Simulation summary

crystal, space group, case, functional, remark, result, expt.
monoclinic copper lead oxide Cu2PbO2, No. 15, -1.5% biaxial strain in the (010) plane, r2SCAN, -, calculated minimum direct band gap 1.011 eV, "unstrained Cu2PbO2 (C2/c): band gap = 1.7 eV (powder, optical measurement)"
hexagonal Cr2PAs, No. 187, at 4.5 GPa, PBE, -, relative volume variation -4.099 %, -
hexagonal Mg4As2Te, No. 187, -, revPBE+D3(BJ), -, lowest zone-center optical phonon frequency (negative if imaginary) -115.6 cm-1, -
MoSeTe, R3m, +2.4% biaxial strain in the (0001) plane, PBE+D3(BJ), -, a-axis lattice constant 3.469 Å; lattice parameter c 19.28 Å; theoretical density 7.498 g/cm^3; nearest-neighbor distance averaged over all atoms 2.610 Å; shortest Mo–X distance (X in the first shell) 2.555 Å; longest Mo bond length in the first coordination shell 2.719 Å, -
tetragonal Sn2SbI, No. 123, -, PBE, -, mean atomic volume 34 A^3/atom, -
geikielite (magnesium titanate), No. 148, -, PBE, -, theoretical density 3.793 g/cm^3; nearest-neighbor distance averaged over all atoms 1.911 Å; a-axis lattice constant 5.096 Å; lattice parameter c 14.03 Å; mean distance between the titanium site and the 6 closest atoms 2.000 Å, "density = 3.85 g/cm³, a = 5.055, c = 13.894 Å (ilmenite-type rhombohedral, powder XRD)"
tetragonal YSr2SbO6, No. 87, -, HSE06@PBE, -, calculated minimum direct band gap 5.416 eV, -
karrooite (magnesium dititanate), -, at 9 GPa, PBEsol, -, longest O bond length in the first coordination shell 2.151 Å; relative volume variation -4.691 %, -
cubic BaSnO3, Pm-3m, -1% uniaxial strain along [111], rigid-ion Morse (force field), -, "strain energy E_s 1.069 meV per atom; uniaxial stress (+ tensile, − compressive) -2.440 GPa", -
monoclinic indium germanate, -, "+2% uniaxial strain along [010], other dimensions held", TPSS, -, hole eff. mass (directional harmonic avg.) 1.322 m0, -
trigonal Pb3SSe2, No. 164, -, PBEsol, -, calculated band gap E_g 0.2 eV, -
Mo2S3Se, -, nanosheet, HSEsol, -, calculated minimum direct band gap 2.236 eV, -
trigonal Ga4TeSeS2, No. 156, -, PET-MAD-S 1.6+D3(BJ) (machine-learned potential), -, C44 9.24 GPa, -
monoclinic vanadium niobium oxide VNbO4, No. 4, -, r2SCAN, -, electron effective mass 2.34 m0, -
Na2MgSiO4, C2221, -, LAK, -, electron effective mass 0.45 m0, -
monoclinic magnesium zinc tungsten oxide MgZnW2O8, No. 3, -, PBE, -, hole eff. mass (directional harmonic avg.) 2.416 m0, -
orthorhombic BiSeBr (bismuth selenobromide), No. 62, -, PBE+D3(BJ), -, longest Br bond length in the first coordination shell 3.073 Å, -
trigonal WNbS3Se, No. 156, -2.4% biaxial strain in the (0001) plane, GFN1-xTB (tight binding), -, mean atomic volume 16 A^3/atom, -
hexagonal NbS (niobium monosulfide), No. 187, -, PBEsol, -, E_f -1.1 eV atom⁻¹, -
monoclinic Ag2In intermetallic, No. 8, +2.4% biaxial strain in the (001) plane, MACE-MPA-0 (machine-learned potential), doubtful, mean atomic volume 19 A^3/atom, -
α-quartz GeO2, P3221, -, PBEsol, -, lowest zone-center optical phonon frequency (negative if imaginary) 118.4 cm-1; average electronic part of the relative permittivity 3.176; orientationally averaged refractive index in the long-wavelength limit 1.782; optical birefringence (extraordinary minus ordinary) 0.031, "refractive index = 1.735 (quartz), size of the birefringence = 0.04 (hexagonal); GeO2 (P42/mnm): electronic permittivity = 4.4 (along c)"
D03 GaMn3, -, on the lattice of Ru3Ga, PBEsol, -, electronic density of states near the Fermi level (within about 0.2 eV) 1.086 states/eV per atom; mean Fermi velocity ⟨v_F⟩ 1.674 10⁵ m/s; degree of spin polarisation around E_F 56.08 %; max. atomic spin moment m_s 2.800 μ_B, "unstrained GaMn3 (D0_22, I4/mmm): ordered moment = 3.29 μB (for Mn, 2b site, total magnitude, tilted 21 deg from c-axis, neutron diffraction)"
alpha-SnCN2H5I3, No. 38, -, LDA, -, mean atomic volume 19 A^3/atom, "volume = 21.13 Å³/atom (340 K, diffraction)"
alpha-hafnium nitride bromide, -, at 6 GPa, PET-OMat-S+D3(BJ) (machine-learned potential), -, mean atomic volume 19 A^3/atom, HfNBr (Pmmn) at ambient pressure: volume = 21.12 Å³/atom (diffraction)
LaAlO3, P3m1, -, MACE-MPA-0 (machine-learned potential), -, E_f -2.8 eV atom⁻¹, La2Al2O6 (R-3c): formation enthalpy = -3588 kJ/mol (298 K)
B1 silver chloride, -, -1.5% uniaxial strain along [110], GFN1-xTB (tight binding), doubtful, hole eff. mass (directional harmonic avg.) 0.963 m0, -
GeSi2, P3m1, +1% uniaxial strain along [0001], PW91, -, "hole eff. mass (directional harmonic avg.) 0.159 m0; strain energy E_s 1.069 meV per atom; uniaxial stress (+ tensile, − compressive) 1.606 GPa", -
zinc-blende aluminum arsenide, -, -, PBEsol, -, incompressibility 72 GPa, bulk modulus = 77 GPa (zincblende)
Fe4N, P-43m, -, revPBE, -, electronic density of states near the Fermi level (within about 0.2 eV) 1.181 states/eV per atom, -
CaCu5-type LaCo5, P6/mmm, -, PBEsol, -, electronic density of states near the Fermi level (within about 0.2 eV) 1.587 states/eV per atom; degree of spin polarisation around E_F -79.01 %; max. atomic spin moment m_s 1.439 μ_B, "ordered moment = 1.76 μB (for Co, 293 K, time-of-flight neutron powder diffraction)"
W3AlC2, P63/mmc, -, PET-OMat-S (machine-learned potential), -, E_f 0.1 eV atom⁻¹, -
Hf2Ge, I4/mcm, -1.5% biaxial strain in the (100) plane, PBE, -, electronic density of states near the Fermi level (within about 0.2 eV) 0.361 states/eV per atom; strain energy E_s 7.654 meV per atom; direction-averaged in-plane stress σ_ip (positive for tension) -4.378 GPa, -